## LaAgGa$_{2}$In (F222, #22)
DFT-PBEsol results
volume: 21 Å³/atom

## cubic LaAlO$_{3}$ (Pm$\bar{3}$m, #221)
DFT-PBEsol results
volume: 11 Å³/atom
lab value: volume = 11.08 Å³/atom (diffraction)

## LiYS$_{2}$ (I4$_{1}$/amd, #141)
MS0 results
volume: 21 Å³/atom

## YInS$_{3}$ (Cm, #8)
PET-MAD-S 1.6+D3(BJ) (machine-learned potential) results
volume: 26 Å³/atom